First-principles data

RbCuZrS₃ (Cmcm, no. 63) / PBE0 / calculated energy gap: 2.2 eV [measured: band gap 1.44 eV (diffuse reflectance)]
praseodymium arsenide (Fm3̄m, no. 225) / vdW-DF3-opt2 (remark: 4f levels left out) / calculated energy gap: 0.0 eV